| Crystal | Space group | System | Theory | Result | lab value |
|---|---|---|---|---|---|
| Mo$_{3}$P | I-42m | +0.5% (001) biaxial strain | PBE | lattice constant a 9.883 Å; unit-cell parameter c 4.822 Å; ρ 8.992 g/cm³; average nearest-neighbor distance 2.478 Å; d$_{min}$(Mo–first shell) 2.448 Å; longest Mo–neighbour distance in the first coordination sphere 3.210 Å | unstrained Mo3P (tetragonal, I-42m): density = 9.14 g/cm³; unstrained Mo3P (α-V3S type, I-42m): a = 9.794, c = 4.827 Å |
| AlNbO$_{4}$ | Pnc2 | -2.25% (100) biaxial strain | PBEsol | lattice constant a 4.899 Å; unit-cell parameter b 4.499 Å; unit-cell parameter c 5.326 Å; ρ 5.202 g/cm³; average nearest-neighbor distance 1.872 Å; d$_{min}$(Al–first shell) 1.841 Å | - |
| ordered Si$_{0.5}$Ge$_{0.5}$O$_{2}$ | P2$_{1}$ | - | PBE | lattice constant a 5.040 Å; unit-cell parameter b 8.534 Å; unit-cell parameter c 5.150 Å; ρ 2.831 g/cm³; average nearest-neighbor distance 1.647 Å; conventional unit-cell parameter β 119.3 deg | - |
| TaW$_{2}$Mo$_{2}$C$_{5}$ | P3m1 | - | r²SCAN | lattice constant a 2.934 Å; unit-cell parameter c 28.40 Å; ρ 12.56 g/cm³; average nearest-neighbor distance 2.194 Å; d$_{min}$(Ta–first shell) 2.262 Å; longest Ta–neighbour distance in the first coordination sphere 2.264 Å | - |
| ordered In$_{0.5}$Ga$_{0.25}$Al$_{0.25}$Sb | P-4m2 | uniaxial [001] strain of +2% | r²SCAN | lattice constant a 4.464 Å; unit-cell parameter c 12.98 Å; ρ 5.224 g/cm³; average nearest-neighbor distance 2.728 Å; d$_{min}$(Ga–first shell) 2.694 Å; longest Ga–neighbour distance in the first coordination sphere 2.694 Å | - |
| LuScTi2O7 | C2 | - | r²SCAN | lattice constant a 6.491 Å; unit-cell parameter b 9.087 Å; unit-cell parameter c 5.202 Å; ρ 4.705 g/cm³; average nearest-neighbor distance 1.888 Å | - |
| Ce$_{2}$Pt$_{2}$CdPb | Cm | +4.5% (001) biaxial strain | PBE | lattice constant a 12.87 Å; unit-cell parameter b 4.738 Å; unit-cell parameter c 5.234 Å; ρ 10.45 g/cm³; average nearest-neighbor distance 2.840 Å; d$_{min}$(Ce–first shell) 2.766 Å | - |
| Ge$_{2}$SbAsTe$_{5}$ | P3m1 | - | rev-vdW-DF2 | lattice constant a 4.213 Å; unit-cell parameter c 16.86 Å; ρ 6.280 g/cm³; average nearest-neighbor distance 2.959 Å | - |
| cubic perovskite PbTiO$_{3}$ | - | - | PBE | lattice constant a 3.969 Å; ρ 8.051 g/cm³; average nearest-neighbor distance 2.149 Å; d$_{min}$(Pb–first shell) 2.806 Å; longest Pb–neighbour distance in the first coordination sphere 2.806 Å | a = 3.97 Å (cubic); PbTiO3 (P4mm): density = 7.9 g/cm³ (single crystal) |
| YGa$_{2}$ | P6/mmm | - | PBE | lattice constant a 4.216 Å; unit-cell parameter c 4.118 Å; ρ 5.983 g/cm³; average nearest-neighbor distance 2.685 Å | a = 4.197, c = 4.094 Å (polycrystal, powder X-ray diffraction) |
| BaPbHf$_{2}$O$_{6}$ | P4/mmm | - | PBEsol | lattice constant a 4.139 Å; unit-cell parameter c 8.274 Å; ρ 9.343 g/cm³; average nearest-neighbor distance 2.236 Å; d$_{min}$(Pb–first shell) 2.922 Å; longest Pb–neighbour distance in the first coordination sphere 2.927 Å | - |
| Ba$_{2}$RuNbO$_{6}$ | P4/mmm | uniaxial [110] strain of +2% | r²SCAN | lattice constant a 4.101 Å; unit-cell parameter c 8.046 Å; ρ 6.932 g/cm³; average nearest-neighbor distance 2.166 Å; d$_{min}$(O–first shell) 1.952 Å; longest O–neighbour distance in the first coordination sphere 2.071 Å | - |
| Sb$_{2}$Te$_{3}$ | Pnma | - | PBE+D3(BJ) | lattice constant a 12.49 Å; unit-cell parameter b 4.217 Å; unit-cell parameter c 12.02 Å; ρ 6.572 g/cm³; average nearest-neighbor distance 2.911 Å; d$_{min}$(Te–first shell) 2.855 Å | Sb2Te3 (R-3m): density = 6.5 g/cm³ (300 K) |
| Ni$_{2}$AgSn | Fm-3m | uniaxial [111] strain of +3% | PBEsol | lattice constant a 6.115 Å; ρ 10.00 g/cm³; average nearest-neighbor distance 2.621 Å; d$_{min}$(Sn–first shell) 2.616 Å; longest Sn–neighbour distance in the first coordination sphere 2.743 Å; mean transverse strain ε$_{trans}$ -0.850 % | - |
| monoclinic Cr$_{3}$Se$_{4}$ | - | uniaxial [010] strain of -1% | PBE | lattice constant a 13.36 Å; unit-cell parameter b 3.637 Å; unit-cell parameter c 6.450 Å; ρ 5.621 g/cm³; average nearest-neighbor distance 2.545 Å; d$_{min}$(Se–first shell) 2.499 Å | Cr3Se4 (C2/m): b = 3.607 Å (diffraction, on the paper's own axes); unstrained Cr3Se4 (monoclinic, NiAs-related, C2/m): density = 5.818 g/cm³ (X-ray density, X-ray diffraction) |
| Mn$_{4}$CrO$_{8}$ | C2/m | - | PBE+U | lattice constant a 10.47 Å; unit-cell parameter b 5.836 Å; unit-cell parameter c 6.196 Å; conventional unit-cell parameter β 123.5 deg | - |
| Rb$_{2}$NiV$_{2}$O$_{7}$ | P2$_{1}$2$_{1}$2 | - | PBE+U | lattice constant a 8.569 Å; unit-cell parameter b 8.788 Å; unit-cell parameter c 5.947 Å | - |
| LaRh2Ge2 | I4/mmm | at 8 GPa | LDA | lattice constant a 4.062 Å; unit-cell parameter c 10.25 Å; ρ 9.617 g/cm³; average nearest-neighbor distance 2.554 Å; mean distance between the rhodium site and the 4 closest atoms 2.408 Å | LaRh2Ge2 (CeAl2Ga2 type, I4/mmm) at ambient pressure: a = 4.184, c = 10.541 Å |
| ZnPtF$_{6}$ | R-3 | uniaxial [11-20] strain of +0.5% | PBEsol | lattice constant a 4.996 Å; unit-cell parameter c 13.70 Å; ρ 6.285 g/cm³; average nearest-neighbor distance 1.952 Å; d$_{min}$(Zn–first shell) 2.021 Å; longest Zn–neighbour distance in the first coordination sphere 2.022 Å | unstrained ZnPtF6 (LiSbF6 type, R-3): density = 6.31 g/cm³ (powder); unstrained ZnPtF6 (R-3): a = 4.98, c = 13.82 Å (diffraction) |
| orthorhombic MgSiN2 | Pna21 | -1% biaxial strain in the (010) plane | PBEsol | lattice constant a 5.223 Å; unit-cell parameter b 6.530 Å; unit-cell parameter c 4.944 Å; ρ 3.167 g/cm³; average nearest-neighbor distance 1.822 Å; d$_{min}$(Mg–first shell) 2.064 Å | MgSiN2 (Pna21): a = 5.271, b = 6.469, c = 4.984 Å (10 K, time-of-flight neutron powder diffraction, on the paper's own axes); unstrained MgSiN2 (Pna21): density = 3140 kg/m³, or 3.14 g/cm³ (ceramic, 300 K) |
| ordered ZnGa$_{0.5}$Al$_{1.5}$O$_{4}$ | Cm | -1.5% (001) biaxial strain | PBE | lattice constant a 17.09 Å; unit-cell parameter b 3.071 Å; unit-cell parameter c 5.489 Å; ρ 4.739 g/cm³; average nearest-neighbor distance 1.912 Å; d$_{min}$(Al–first shell) 1.761 Å | - |
| ordered Cd$_{0.5}$Zn$_{0.5}$S | P-4m2 | P-4m2 ordering | PBE | lattice constant a 3.998 Å; unit-cell parameter c 5.749 Å; ρ 4.370 g/cm³; average nearest-neighbor distance 2.422 Å | - |
| ordered PbS$_{0.2}$Te$_{0.8}$ | I4/mmm | at 0.5 GPa | PBE | lattice constant a 4.564 Å; unit-cell parameter c 32.14 Å; ρ 7.830 g/cm³; average nearest-neighbor distance 3.144 Å; d$_{min}$(S–first shell) 2.971 Å; longest S–neighbour distance in the first coordination sphere 3.228 Å | - |
| Si4Ge3Sn | Cm | +0.8% uniaxial strain along [010] | PBE | lattice constant a 13.41 Å; unit-cell parameter b 4.069 Å; unit-cell parameter c 7.000 Å; ρ 3.966 g/cm³; average nearest-neighbor distance 2.435 Å; d$_{min}$(Ge–first shell) 2.398 Å | - |
| ordered GeS$_{0.125}$Se$_{0.5}$Te$_{0.375}$ | Pm | - | r2SCAN+rVV10 | lattice constant a 9.226 Å; unit-cell parameter b 3.908 Å; unit-cell parameter c 11.16 Å; ρ 5.412 g/cm³; average nearest-neighbor distance 2.562 Å; conventional unit-cell parameter β 91.02 deg | - |
| SnSSe | - | 2D form | PBEsol | lattice constant a 3.725 Å; average nearest-neighbor distance 2.626 Å; thickness between the outermost atoms 3.062 Å | - |
| purple plague (AuAl$_{2}$) | Fm-3m | at 1.5 GPa | PBEsol | lattice constant a 5.976 Å; ρ 7.809 g/cm³; average nearest-neighbor distance 2.588 Å; d$_{min}$(Au–first shell) 2.588 Å; longest Au–neighbour distance in the first coordination sphere 2.588 Å; ΔV/V$_{0}$ -1.260 % | AuAl2 (C1, Fm-3m) at ambient pressure: density = 7.5 g/cm³; AuAl2 (fluorite, Fm-3m) at ambient pressure: a = 5.998 Å |
| Hf4ZrC4O | R3m | -0.8% uniaxial strain along [1-100] | PBE | lattice constant a 3.274 Å; unit-cell parameter c 40.24 Å; ρ 11.54 g/cm³; average nearest-neighbor distance 2.274 Å; d$_{min}$(Hf–first shell) 2.223 Å; longest Hf–neighbour distance in the first coordination sphere 2.385 Å | - |
| ZnWO$_{3}$ | R-3c | - | PBEsol | lattice constant a 5.417 Å; unit-cell parameter c 12.40 Å; ρ 9.399 g/cm³; average nearest-neighbor distance 1.999 Å; d$_{min}$(Zn–first shell) 1.998 Å; longest Zn–neighbour distance in the first coordination sphere 1.998 Å | - |
| ordered In$_{0.4}$Al$_{0.6}$N | R3m | +1% (0001) biaxial strain | PBEsol | lattice constant a 3.290 Å; unit-cell parameter c 40.27 Å; ρ 5.023 g/cm³; average nearest-neighbor distance 1.938 Å; d$_{min}$(Al–first shell) 1.861 Å; longest Al–neighbour distance in the first coordination sphere 1.987 Å | - |
| α-NaOH | Cmcm | - | PBE | lattice constant a 3.436 Å; unit-cell parameter c 3.422 Å; ρ 1.947 g/cm³; average nearest-neighbor distance 1.425 Å; d$_{min}$(O–first shell) 0.970 Å; longest O–neighbour distance in the first coordination sphere 0.970 Å | a = 3.404 Å (alpha, orthorhombic, 300 K, Cmcm setting, synchrotron powder X-ray diffraction, on the paper's own axes), density = 2.03 g/cm³ |
| Li8WO6 | R-3 | - | PBEsol | lattice constant a 5.370 Å; unit-cell parameter c 15.30 Å; ρ 4.372 g/cm³; average nearest-neighbor distance 1.913 Å | - |